Computed values

Q: What does PBE+U give for Ag<sub>2</sub>CoF<sub>7</sub>In (Imma, orthorhombic)?
A: The maximum local spin moment is 2.800 μ_B.

Task: estimate the MS2 result for F<sub>6</sub>NiZr (Fm-3m, cubic).
Answer: maximum local spin moment 1.788 μ_B

Q: What does vdW-DF-cx give for Mn<sub>2</sub>P<sub>2</sub>S<sub>3</sub>Se<sub>3</sub> (R3, rhombohedral) (-0.5% biaxial strain parallel to (0001))?
A: The maximum local spin moment is 4.279 μ_B.
Experimentally, unstrained MnPS1.5Se1.5 (alloy, layered rhombohedral, MnPSe3 type, R-3) has an ordered moment of 4.37 μB (for Mn, 15 K, neutron magnetic PDF).

Q: What does r²SCAN give for AsBiFe<sub>2</sub>O<sub>6</sub> (Cmc2<sub>1</sub>, orthorhombic)?
A: The maximum local spin moment is 3.620 μ_B.

Task: estimate the PBEsol result for FeIr (R-3m, rhombohedral) (+1.5% biaxial strain parallel to (0001)).
Answer: maximum local spin moment 2.619 μ_B, strain energy per atom 10.40 meV per atom and mean in-plane stress σ<sub>∥</sub> (positive = tensile) 8.541 GPa

Task: estimate the RPBE result for MnO<sub>3</sub>Sr (P6<sub>3</sub>/mmc, hexagonal) (FM).
Answer: maximum local spin moment 2.732 μ_B
Experiment gives MnO3Sr (cubic, Pm-3m) an ordered moment of 2.6 μB (for Mn, 77 K).

Q: What does LDA give for tolbachite (Cl<sub>2</sub>Cu) (C2/m, monoclinic)?
A: The maximum local spin moment is 0.001 μ_B.
Experiment gives it an ordered moment of 0.5 μB (for Cu, at 2 K, by neutron diffraction, on a powder).

Q: What does HSE03 give for CuInO<sub>6</sub>Sn<sub>2</sub> (Pmm2, orthorhombic) (under uniaxial strain of +1.2% in the [001] direction)?
A: The maximum local spin moment is 0.074 μ_B.

Task: estimate the PBEsol result for GaIn<sub>2</sub>Tb (Fm-3m, cubic).
Answer: maximum local spin moment 5.599 μ_B

Task: estimate the PBEsol result for CoF<sub>6</sub>FeNa<sub>2</sub> (C2/m, monoclinic).
Answer: maximum local spin moment 3.765 μ_B

Q: What does HSEsol give for Li<sub>2</sub>MgMn<sub>3</sub>O<sub>8</sub> (R-3m, rhombohedral)?
A: The maximum local spin moment is 3.039 μ_B.
As measured, Li2MgMn3O8 (cation-ordered cubic spinel, P4332) has an ordered moment of 3 μB (powder, for Mn, 1.8 K, SQUID magnetisation isotherm up to 7 T).

Task: estimate the PBE+U result for Ag<sub>4</sub>F<sub>7</sub>V (Cm, monoclinic).
Answer: maximum local spin moment 1.890 μ_B

Task: estimate the HSE06 result for Ca<sub>2</sub>MnO<sub>6</sub>Ti (Fm-3m, cubic) (same cell size and shape as Sr<sub>2</sub>TiMnO<sub>6</sub>).
Answer: maximum local spin moment 2.853 μ_B

Task: estimate the rSCAN result for FeLa<sub>2</sub>O<sub>6</sub>Sc (R-3, rhombohedral) (under uniaxial strain of +3% in the [0001] direction).
Answer: maximum local spin moment 4.107 μ_B

Q: What does PBE give for BrINi (R3m, rhombohedral) (+3% biaxial strain parallel to (0001))?
A: The maximum local spin moment is 1.265 μ_B.

Q: What does PBEsol give for Cl<sub>2</sub>Cr (Pnn2, orthorhombic)?
A: The maximum local spin moment is 3.305 μ_B.
In experiments on Cl2Cr (Pnnm), the ordered moment is 3.68 μB (for Cr, 4.2 K).

Task: estimate the SCAN result for CsH<sub>6</sub>MnRb (F-43m, cubic).
Answer: maximum local spin moment 3.045 μ_B

Task: estimate the PBE+U result for C<sub>2</sub>FeLiO<sub>6</sub> (R32, rhombohedral) (under uniaxial strain of +1.5% in the [0001] direction).
Answer: maximum local spin moment 4.222 μ_B

Task: estimate the r²SCAN result for AlB<sub>6</sub>Co<sub>3</sub>O<sub>15</sub> (R3, rhombohedral).
Answer: maximum local spin moment 0.000 μ_B

Q: What does r²SCAN give for cubic Mn<sub>7</sub>O<sub>12</sub>Sr?
A: The maximum local spin moment is 3.890 μ_B.

Task: estimate the PBE result for VWO4 (Pmn21) (remark: doubtful).
Answer: maximum local spin moment 1.545 μ_B

Task: estimate the PBE+U result for BC<sub>4</sub>Eu<sub>4</sub> (Pbam, orthorhombic).
Answer: maximum local spin moment 6.790 μ_B

Q: What does PBE+U give for Mn<sub>3</sub>NaO<sub>8</sub>Y (P3m1, trigonal)?
A: The maximum local spin moment is 3.140 μ_B.

Task: estimate the mBJ result for Ca<sub>2</sub>NiO<sub>6</sub>W (I4/m, tetragonal).
Answer: maximum local spin moment 1.788 μ_B
Measurements on Ca2NiO6W (P21/c) find an ordered moment of 1.94 μB (for Ni, at 10 K, by neutron diffraction, on a powder).